MgZn₂Al₂ (space group I4/mmm), zinc-site silver (Ag_Zn), 1 in 10 by AM05 (remark: doubtful: it includes the strain energy of another functional's geometry) => substitution energy E_sub 0.0 eV
CrNi₄ (space group I4/m) by rMGGAC => electronic density of states near the Fermi level (within about 0.2 eV) 1.160 states/eV per atom
monoclinic gallium oxide, gallium-site calcium (Ca_Ga) (4-fold site), 1 in 12 by r2SCAN+D3(BJ)-ATM => substitution energy E_sub 1.2 eV
CoAu3Al6 (space group P3m1), Cd substituting for Au (next to 7 Al), 1 in 12 by PBEsol+DMFT => largest screened d-shell local moment in the paramagnetic phase 0.078 μ_B, maximum instantaneous local moment of a d shell 1.318 μ_B
cobaltite (cobalt sulfarsenide) by DFT-r2SCAN => V/N 14 Å3/atom [experiment: volume 14.51 Å³/atom (diffraction)]
inverse trirutile Cr₂WO₆ (space group P4₂/mnm) by DFT-r2SCAN (remark: not the ground state) => maximum site-projected spin moment 2.540 μ_B [experiment: ordered moment 2.1 μB (tetragonal, for Cr, neutron diffraction)]
ZrNi₂Si (space group P6₃/mmc) by MACE-MPA-0 (machine-learned potential) => lowest Γ-point phonon frequency excluding acoustic modes (imaginary reported as negative) 129.3 1/cm
ordered In₀.₆Ga₀.₄As₀.₈Sb₀.₂ (010) surface (space group Cm), 4.2 Å film by DFT (LDA) => electron affinity χ 3.7 eV
LiP (lithium monophosphide) (space group P2₁/c) by DFT-r2SCAN => heat of formation -0.6 eV per atom
Ti2Cl3I3 (space group Amm2), Pb substituting for Ti, 1 in 8 by r2SCAN+D3(BJ) (remark: doubtful: the cells may differ in a second way, such as a distortion that only some of them made, so their differences needn't come from the stated change) => lattice constant a 6.489 Å, length of lattice vector b 11.70 Å, lattice parameter c 6.913 Å, ⟨d_NN⟩ (dopant site, 7-fold coordination) 3.104 Å, relative change in mean atomic volume 6.391 %
Sr4CdInSnSi (space group Cm) by PET-OMAD-S (machine-learned potential) => bulk elastic modulus 31 GPa
Cs2Ga2As2O (space group C2/m), (110) surface, 11.4 Å film by r2SCAN+D4 => computed minimum direct band gap 1.701 eV
Cs₂MnBr₆, thin (111)-oriented layer, about 12 Å thick (on the ordered crystal's own axes), with K for the outermost Cs by DFT-PBEsol => electron affinity χ 5.4 eV
Sc4SnBiN2 (space group P-6m2), neutral Bi-on-Sn antisite, 32-atom cell by DFT-HSE06 => electronic density of states near the Fermi level (within about 0.4 eV) 0.397 states/eV per atom
Zr₃NO (0001) surface (space group R-3), 5.2 Å film by SOGGA (remark: doubtful: it includes the strain energy of another functional's geometry) => specific surface energy 1.8 J/m²
Co2Ag3Cu2 (space group Cm) by DFT-PBEsol => lattice constant a 9.017 Å, length of lattice vector b 2.659 Å, lattice parameter c 7.869 Å